crystal & space group & case & method & remark & result & lab value \\
\hline
TaW2Mo & No. 44 & - & EAM (force field) & - & Hill-averaged shear modulus GH 121.5 GPa; Hill-averaged Young's modulus 315.4 GPa; polycrystalline Poisson's ratio ν (Hill average) 0.298; speed of sound (longitudinal, polycrystalline) 5.069 km s⁻¹; transverse elastic wave velocity in the polycrystal 2.721 km s⁻¹; Debye temperature (elastic) 356.8 K & - \\
KNa5O2S & No. 8 & - & PBEsol & - & Hill-averaged shear modulus GH 13.07 GPa; Hill-averaged Young's modulus 33.61 GPa; largest normal-mode wavenumber at the simulation cell's Brillouin-zone center 386.6 cm^-1; energy relative to the composition-weighted average of K6O2S and Na6O2S in their P-31m forms -3.301 meV/atom; polycrystalline Poisson's ratio ν (Hill average) 0.286; speed of sound (longitudinal, polycrystalline) 4.815 km s⁻¹ & - \\
GaPO2S2 & No. 1 & - & SevenNet-0 (machine-learned potential) & - & Hill-averaged shear modulus GH 14.39 GPa; Hill-averaged Young's modulus 35.83 GPa; polycrystalline Poisson's ratio ν (Hill average) 0.245; speed of sound (longitudinal, polycrystalline) 3.961 km s⁻¹; transverse elastic wave velocity in the polycrystal 2.302 km s⁻¹; Debye temperature (elastic) 279.9 K & - \\
SrCaNCl & No. 160 & - & PET-MAD-S 1.6 (machine-learned potential) & - & Hill-averaged shear modulus GH 38.29 GPa; Hill-averaged Young's modulus 93.25 GPa; second-order elastic constant C11 112.0 GPa; second-order elastic constant C12 32.06 GPa; second-order elastic constant C13 25.96 GPa; second-order elastic constant C33 104.4 GPa & - \\
LaRh2Zn2B & No. 123 & - & MACE-MPA-0 (machine-learned potential) & - & Hill-averaged shear modulus GH 59.43 GPa; Hill-averaged Young's modulus 152.2 GPa; second-order elastic constant C11 244.3 GPa; second-order elastic constant C12 83.72 GPa; second-order elastic constant C13 60.86 GPa; second-order elastic constant C33 164.1 GPa & - \\
Mg3Ir2Ag & No. 123 & - & SevenNet-l3i5 (machine-learned potential) & - & Hill-averaged shear modulus GH 28.37 GPa; Hill-averaged Young's modulus 77.69 GPa; second-order elastic constant C11 126.5 GPa; second-order elastic constant C12 110.4 GPa; second-order elastic constant C13 86.78 GPa; second-order elastic constant C33 98.98 GPa & - \\
MgHg3Zn2S2Se4 & No. 1 & - & PET-OMat-S+D3(BJ) (machine-learned potential) & - & Hill-averaged shear modulus GH 17.50 GPa; Hill-averaged Young's modulus 47.46 GPa; largest normal-mode wavenumber at the simulation cell's Brillouin-zone center 340.7 cm^-1; energy relative to the composition-weighted average of Mg2ZnSSe2 and Hg2ZnSSe2 in their Imm2 forms 2.829 meV/atom; polycrystalline Poisson's ratio ν (Hill average) 0.356; speed of sound (longitudinal, polycrystalline) 3.541 km s⁻¹ & - \\
Ta2Nb2Ru & I4/mmm & - & MACE-MPA-0 (machine-learned potential) & - & Hill-averaged shear modulus GH 75.51 GPa; Hill-averaged Young's modulus 205.7 GPa; second-order elastic constant C11 378.7 GPa; second-order elastic constant C12 204.0 GPa; second-order elastic constant C13 167.4 GPa; second-order elastic constant C33 399.6 GPa & - \\
MoB3 & No. 166 & - & PET-OMAD-S (machine-learned potential) & - & Hill-averaged shear modulus GH 203.2 GPa; Hill-averaged Young's modulus 482.7 GPa; second-order elastic constant C11 553.4 GPa; second-order elastic constant C12 95.02 GPa; second-order elastic constant C13 157.7 GPa; second-order elastic constant C33 403.0 GPa & - \\
ordered Cd0.5Mg0.5Se0.25Te0.75 & No. 25 & - & PET-OMat-S (machine-learned potential) & - & Hill-averaged shear modulus GH 13.41 GPa; Hill-averaged Young's modulus 35.87 GPa; polycrystalline Poisson's ratio ν (Hill average) 0.338; speed of sound (longitudinal, polycrystalline) 3.468 km s⁻¹; transverse elastic wave velocity in the polycrystal 1.716 km s⁻¹; Debye temperature (elastic) 177.9 K & - \\
RbAuH2 & No. 166 & - & PET-MAD-S 1.6 (machine-learned potential) & doubtful: it relaxed to a cell whose proportions differ from the given one's by over 8% & Hill-averaged shear modulus GH 5.19 GPa; Hill-averaged Young's modulus 13.57 GPa; second-order elastic constant C11 24.84 GPa; second-order elastic constant C12 4.62 GPa; second-order elastic constant C13 10.45 GPa; second-order elastic constant C33 11.00 GPa & - \\
Ba2Au2SnSbGe4 & No. 38 & - & PET-OMat-S (machine-learned potential) & - & Hill-averaged shear modulus GH 21.34 GPa; Hill-averaged Young's modulus 56.66 GPa; polycrystalline Poisson's ratio ν (Hill average) 0.328; speed of sound (longitudinal, polycrystalline) 3.278 km s⁻¹; transverse elastic wave velocity in the polycrystal 1.659 km s⁻¹; Debye temperature (elastic) 187.6 K & - \\
CaCdAg4S4 & No. 12 & - & PET-OMAD-S+D3(BJ) (machine-learned potential) & - & Hill-averaged shear modulus GH 19.93 GPa; Hill-averaged Young's modulus 55.26 GPa; polycrystalline Poisson's ratio ν (Hill average) 0.386; speed of sound (longitudinal, polycrystalline) 4.121 km s⁻¹; transverse elastic wave velocity in the polycrystal 1.774 km s⁻¹; Debye temperature (elastic) 224.9 K & - \\
CsMg4Bi3 & P4/mmm & - & MACE-MPA-0 (machine-learned potential) & - & Hill-averaged shear modulus GH 11.05 GPa; Hill-averaged Young's modulus 28.17 GPa; second-order elastic constant C11 42.93 GPa; second-order elastic constant C12 14.43 GPa; second-order elastic constant C13 13.65 GPa; second-order elastic constant C33 24.97 GPa & - \\
TiCuAl6 & No. 65 & - & PET-OMAD-S (machine-learned potential) & - & Hill-averaged shear modulus GH 19.32 GPa; Hill-averaged Young's modulus 54.06 GPa; polycrystalline Poisson's ratio ν (Hill average) 0.399; speed of sound (longitudinal, polycrystalline) 5.593 km s⁻¹; transverse elastic wave velocity in the polycrystal 2.296 km s⁻¹; Debye temperature (elastic) 310.5 K & - \\
B2 FeSi & - & at 6 GPa & PET-OMAD-S (machine-learned potential) & - & Hill-averaged shear modulus GH 138.5 GPa; Hill-averaged Young's modulus 354.7 GPa; second-order elastic constant C11 424.3 GPa; second-order elastic constant C12 191.9 GPa; second-order elastic constant C44 155.7 GPa; polycrystalline Poisson's ratio ν (Hill average) 0.281 & FeSi (P213) at ambient pressure: shear modulus = 116.5 GPa (ultrasonic interferometry with synchrotron X-rays), Young's modulus = 312 GPa (polycrystal, 273 K, flexural resonance) \\
NaCd2GaO4 & No. 121 & - & MACE-MPA-0 (machine-learned potential) & - & Hill-averaged shear modulus GH 24.02 GPa; Hill-averaged Young's modulus 65.31 GPa; second-order elastic constant C11 118.1 GPa; second-order elastic constant C12 65.22 GPa; second-order elastic constant C13 72.09 GPa; second-order elastic constant C33 74.30 GPa & - \\
CaCu3Ge & No. 99 & - & PET-OMat-S (machine-learned potential) & - & Hill-averaged shear modulus GH 29.50 GPa; Hill-averaged Young's modulus 78.24 GPa; second-order elastic constant C11 122.8 GPa; second-order elastic constant C12 23.36 GPa; second-order elastic constant C13 69.02 GPa; second-order elastic constant C33 124.9 GPa & - \\
MoGeAs & No. 153 & - & MACE-MPA-0 (machine-learned potential) & - & Hill-averaged shear modulus GH 52.29 GPa; Hill-averaged Young's modulus 140.2 GPa; second-order elastic constant C11 235.6 GPa; second-order elastic constant C12 87.29 GPa; second-order elastic constant C13 109.2 GPa; second-order elastic constant C33 232.8 GPa & - \\
YbWF6 & No. 225 & - & SevenNet-0 (machine-learned potential) & - & Hill-averaged shear modulus GH 20.20 GPa; Hill-averaged Young's modulus 55.07 GPa; second-order elastic constant C11 138.3 GPa; second-order elastic constant C12 31.40 GPa; second-order elastic constant C44 9.07 GPa; polycrystalline Poisson's ratio ν (Hill average) 0.363 & - \\
MgLa3N & No. 221 & - & MACE-MPA-0 (machine-learned potential) & - & Hill-averaged shear modulus GH 24.78 GPa; Hill-averaged Young's modulus 63.44 GPa; second-order elastic constant C11 74.90 GPa; second-order elastic constant C12 34.67 GPa; second-order elastic constant C44 28.49 GPa; polycrystalline Poisson's ratio ν (Hill average) 0.280 & - \\
LaVO4 & I41/a & started as I41/a & r²SCAN & - & Hill-averaged shear modulus GH 48.12 GPa; Hill-averaged Young's modulus 129.2 GPa; ΔE relative to I41/amd 17.48 meV/atom; polycrystalline Poisson's ratio ν (Hill average) 0.342; speed of sound (longitudinal, polycrystalline) 6.193 km s⁻¹ & - \\
AgCuIn2S4 & I-42m & - & PBEsol & - & Hill-averaged shear modulus GH 21.17 GPa; Hill-averaged Young's modulus 57.71 GPa; second-order elastic constant C11 87.57 GPa; second-order elastic constant C12 64.34 GPa; second-order elastic constant C13 60.89 GPa; second-order elastic constant C33 84.55 GPa & - \\
MgS2 & No. 58 & - & r²SCAN & - & Hill-averaged shear modulus GH 36.35 GPa; Hill-averaged Young's modulus 92.16 GPa; polycrystalline Poisson's ratio ν (Hill average) 0.268; speed of sound (longitudinal, polycrystalline) 6.727 km s⁻¹; transverse elastic wave velocity in the polycrystal 3.788 km s⁻¹ & - \\
Mg3Ti2 & No. 166 & - & SevenNet-l3i5 (machine-learned potential) & - & Hill-averaged shear modulus GH 9.88 GPa; Hill-averaged Young's modulus 27.97 GPa; second-order elastic constant C11 76.13 GPa; second-order elastic constant C12 57.32 GPa; second-order elastic constant C13 33.64 GPa; second-order elastic constant C33 92.97 GPa & - \\
KInSe & No. 63 & - & r²SCAN & - & Hill-averaged shear modulus GH 14.40 GPa; Hill-averaged Young's modulus 36.69 GPa; polycrystalline Poisson's ratio ν (Hill average) 0.274; speed of sound (longitudinal, polycrystalline) 3.368 km s⁻¹; transverse elastic wave velocity in the polycrystal 1.878 km s⁻¹ & - \\
BeAg2I2Br2 & No. 42 & - & PBEsol & - & Hill-averaged shear modulus GH 6.26 GPa; Hill-averaged Young's modulus 16.77 GPa; largest normal-mode wavenumber at the simulation cell's Brillouin-zone center 493.6 cm^-1; energy relative to the composition-weighted average of BeAg2I4 and BeAg2Br4 in their I-42m forms -0.788 meV/atom; polycrystalline Poisson's ratio ν (Hill average) 0.340; speed of sound (longitudinal, polycrystalline) 2.280 km s⁻¹ & - \\
ordered Sc0.5In0.5Zr2N3 & No. 12 & - & PET-OMat-S (machine-learned potential) & - & Hill-averaged shear modulus GH 127.4 GPa; Hill-averaged Young's modulus 318.6 GPa; largest normal-mode wavenumber at the simulation cell's Brillouin-zone center 550.1 cm^-1; energy relative to the composition-weighted average of ScZr2N3 and InZr2N3 in their P-3m1 forms 16.11 meV/atom; polycrystalline Poisson's ratio ν (Hill average) 0.251; speed of sound (longitudinal, polycrystalline) 7.444 km s⁻¹ & - \\
ordered Zr0.5Hf0.5Zn2 & No. 216 & - & MACE-MPA-0 (machine-learned potential) & - & Hill-averaged shear modulus GH 54.13 GPa; Hill-averaged Young's modulus 137.8 GPa; second-order elastic constant C11 177.8 GPa; second-order elastic constant C12 62.81 GPa; second-order elastic constant C44 51.99 GPa; polycrystalline Poisson's ratio ν (Hill average) 0.273 & - \\
ScYN2 & No. 164 & - & PBEsol & - & Hill-averaged shear modulus GH 138.9 GPa; Hill-averaged Young's modulus 334.4 GPa; second-order elastic constant C11 367.8 GPa; second-order elastic constant C12 97.84 GPa; second-order elastic constant C13 94.62 GPa; second-order elastic constant C33 380.3 GPa & - \\
IrAgCu6 & No. 123 & - & PET-MAD-S 1.6 (machine-learned potential) & - & Hill-averaged shear modulus GH 59.55 GPa; Hill-averaged Young's modulus 157.8 GPa; second-order elastic constant C11 193.8 GPa; second-order elastic constant C12 124.7 GPa; second-order elastic constant C13 130.3 GPa; second-order elastic constant C33 190.6 GPa & - \\
BaCaAuSb & No. 216 & - & PET-OMAD-S (machine-learned potential) & - & Hill-averaged shear modulus GH 11.78 GPa; Hill-averaged Young's modulus 32.26 GPa; second-order elastic constant C11 79.40 GPa; second-order elastic constant C12 22.16 GPa; second-order elastic constant C44 5.86 GPa; polycrystalline Poisson's ratio ν (Hill average) 0.370 & - \\